Simulation summary

We ran DFT (r2SCAN) on YZrTiNi9 in R3m and found that its cell parameter a is 4.800 Å, its c lattice constant is 23.46 Å, its mass density is 8.048 g cm⁻³, its ⟨dNN⟩ is 2.465 Å, its minimum first-shell distance around Ti is 2.694 Å and its maximum distance from Ti to its first-shell neighbors is 3.212 Å.

When VSn4S4Se6 in P3m1 is calculated with rev-vdW-DF2, the cell parameter a is 3.741 Å, the c lattice constant is 29.46 Å, the mass density is 5.246 g cm⁻³ and the ⟨dNN⟩ is 2.636 Å.

When Co3Ni3Ge2Si4 in Pm (external pressure of 8 GPa) is calculated with DFT (r2SCAN), the cell parameter a is 5.570 Å, the b lattice parameter is 3.192 Å, the c lattice constant is 7.609 Å, the mass density is 7.527 g cm⁻³, the ⟨dNN⟩ is 2.291 Å and the minimum first-shell distance around Si is 2.256 Å.

When ZrTaNb in P3m1 (-2.4% isotropic strain within the (0001) plane) is calculated with DFT (r2SCAN), the cell parameter a is 4.641 Å, the c lattice constant is 3.067 Å, the mass density is 10.60 g cm⁻³, the ⟨dNN⟩ is 2.819 Å, the minimum first-shell distance around Nb is 2.792 Å and the maximum distance from Nb to its first-shell neighbors is 3.067 Å.

We ran DFT (r2SCAN) on W2CoIr in Pmma (-2.25% isotropic strain within the (010) plane) and found that its cell parameter a is 4.295 Å, its b lattice parameter is 10.97 Å, its c lattice constant is 4.619 Å, its mass density is 18.88 g cm⁻³, its ⟨dNN⟩ is 2.625 Å and its minimum first-shell distance around Co is 2.597 Å.

We ran DFT (r2SCAN) on HfTa2Ge2 in P4/mbm (under uniaxial strain of +2% in the [110] direction) and found that its cell parameter a is 7.003 Å, its c lattice constant is 3.515 Å, its mass density is 13.21 g cm⁻³, its ⟨dNN⟩ is 2.653 Å, its minimum first-shell distance around Ta is 2.647 Å and its maximum distance from Ta to its first-shell neighbors is 2.745 Å.

When Ba2ZnGa in Imm2 is calculated with DFT (r2SCAN) (remark: doubtful: the k-mesh, or the interpolation on it, may be too coarse), the cell parameter a is 4.018 Å, the b lattice parameter is 5.692 Å and the c lattice constant is 11.05 Å.

We ran DFT (r2SCAN) on BaZrPd2Sb2 in P-3m1 (+3% isotropic strain within the (0001) plane) and found that its cell parameter a is 4.718 Å, its c lattice constant is 8.024 Å, its mass density is 7.351 g cm⁻³, its ⟨dNN⟩ is 2.946 Å, its minimum first-shell distance around Sb is 2.796 Å and its maximum distance from Sb to its first-shell neighbors is 3.549 Å.

We ran hybrid DFT (HSE06) on Ge2SiN4 in I-42d (-2% uniaxial strain along [001]) and found that its cell parameter a is 6.755 Å, its c lattice constant is 6.459 Å, its mass density is 5.170 g cm⁻³, its ⟨dNN⟩ is 1.762 Å, its minimum first-shell distance around Ge is 1.837 Å and its maximum distance from Ge to its first-shell neighbors is 1.841 Å.

When Cd4ZnO5 in R3m is calculated with DFT (r2SCAN), the cell parameter a is 3.503 Å, the c lattice constant is 43.83 Å, the mass density is 6.365 g cm⁻³, the ⟨dNN⟩ is 2.129 Å, the minimum first-shell distance around Cd is 2.187 Å and the maximum distance from Cd to its first-shell neighbors is 2.209 Å.

When I2Br in C2 (under uniaxial strain of -0.5% in the [100] direction) is calculated with r²SCAN+D3(BJ), the cell parameter a is 6.984 Å, the b lattice parameter is 5.560 Å, the c lattice constant is 12.78 Å, the mass density is 4.574 g cm⁻³, the ⟨dNN⟩ is 2.758 Å and the minimum first-shell distance around I is 2.713 Å.

We ran DFT (r2SCAN) on CoNiGe2Si2 in R3m (external pressure of 2.5 GPa) and found that its cell parameter a is 3.845 Å, its c lattice constant is 19.02 Å, its mass density is 6.528 g cm⁻³, its ⟨dNN⟩ is 2.304 Å, its minimum first-shell distance around Si is 2.241 Å and its maximum distance from Si to its first-shell neighbors is 2.362 Å.

In experiments on TeO3 (R-3c), a = 4.908, c = 13.061 Å (diffraction) and the density is 5.07 g/cm³. We ran DFT (r2SCAN) on beta-tellurium(VI) oxide and found that its cell parameter a is 4.936 Å, its c lattice constant is 13.06 Å, its mass density is 6.349 g cm⁻³ and its ⟨dNN⟩ is 1.914 Å.

As measured, unstrained PdSe2 (distorted pyrite-type orthorhombic, Pbca) has a density of 6.77 g/cm³. When 1T-PdSe2 in P-3m1 (-2.4% uniaxial strain along [0001]) is calculated with DFT (r2SCAN), the cell parameter a is 3.774 Å, the c lattice constant is 4.911 Å, the mass density is 7.245 g cm⁻³, the ⟨dNN⟩ is 2.529 Å, the minimum first-shell distance around Se is 2.529 Å and the maximum distance from Se to its first-shell neighbors is 2.529 Å.

When MgMoF6 in P-31c (+1.6% isotropic strain within the (0001) plane) is calculated with hybrid DFT (HSE06), the cell parameter a is 5.149 Å, the c lattice constant is 9.467 Å, the mass density is 3.579 g cm⁻³, the ⟨dNN⟩ is 1.961 Å, the minimum first-shell distance around F is 1.954 Å and the maximum distance from F to its first-shell neighbors is 2.007 Å.

We ran DFT (r2SCAN) on Sr6AsP2At3 in C2/m (under uniaxial strain of -2% in the [100] direction) and found that its cell parameter a is 7.788 Å, its b lattice parameter is 13.82 Å, its c lattice constant is 16.33 Å, its mass density is 4.943 g cm⁻³, its ⟨dNN⟩ is 3.168 Å and its minimum first-shell distance around P is 3.007 Å.

When NiZn7 in Fm-3m is calculated with DFT (r2SCAN), the cell parameter a is 7.515 Å, the mass density is 8.082 g cm⁻³, the ⟨dNN⟩ is 2.657 Å, the minimum first-shell distance around Ni is 2.657 Å and the maximum distance from Ni to its first-shell neighbors is 2.657 Å.

We ran HSE06+D3 on SnIBr2 in C2/m (-2% isotropic strain within the (001) plane) and found that its cell parameter a is 7.270 Å, its b lattice parameter is 12.14 Å, its c lattice constant is 8.718 Å, its mass density is 3.711 g cm⁻³, its ⟨dNN⟩ is 2.516 Å and its minimum first-shell distance around Br is 2.468 Å.

When Ti3GeN2 in P6_3/mmc (-2.25% isotropic strain within the (11-20) plane) is calculated with DFT (r2SCAN), the cell parameter a is 2.967 Å, the c lattice constant is 17.48 Å, the mass density is 5.972 g cm⁻³, the ⟨dNN⟩ is 2.164 Å, the minimum first-shell distance around Ge is 2.643 Å and the maximum distance from Ge to its first-shell neighbors is 3.057 Å.

We ran hybrid DFT (HSE06) on InAl3As2P2 in P3m1 and found that its cell parameter a is 4.008 Å, its c lattice constant is 13.17 Å, its mass density is 3.693 g cm⁻³, its ⟨dNN⟩ is 2.420 Å, its minimum first-shell distance around P is 2.367 Å and its maximum distance from P to its first-shell neighbors is 2.502 Å.

When LuGaB2O6 in R-3 is calculated with DFT (r2SCAN), the cell parameter a is 4.739 Å, the c lattice constant is 15.29 Å, the mass density is 6.069 g cm⁻³, the ⟨dNN⟩ is 1.527 Å, the minimum first-shell distance around O is 1.379 Å and the maximum distance from O to its first-shell neighbors is 1.379 Å.

As measured, C4H10N2O4 (P212121) has a = 5.593, b = 9.827, c = 11.808 Å (diffraction, on the paper's own axes). We ran r²SCAN+D3(BJ) on C4H10N2O4 in P2_12_12_1 and found that its cell parameter a is 5.561 Å, its b lattice parameter is 9.622 Å, its c lattice constant is 11.56 Å, its mass density is 1.612 g cm⁻³, its ⟨dNN⟩ is 1.092 Å and its minimum first-shell distance around C is 1.092 Å.

When HgAsSb in P3m1 (+2% isotropic strain within the (0001) plane) is calculated with DFT (r2SCAN), the cell parameter a is 4.127 Å, the c lattice constant is 5.555 Å, the mass density is 8.050 g cm⁻³, the ⟨dNN⟩ is 2.876 Å, the minimum first-shell distance around Hg is 3.114 Å and the maximum distance from Hg to its first-shell neighbors is 3.218 Å.

We ran hybrid DFT (HSE06) on Ca2MnSbO6 in C2/m (remark: not the ground state) and found that its cell parameter a is 9.678 Å, its b lattice parameter is 5.388 Å, its c lattice constant is 5.367 Å, its mass density is 4.959 g cm⁻³, its ⟨dNN⟩ is 1.996 Å and its β (conventional cell) is 122.4 degrees.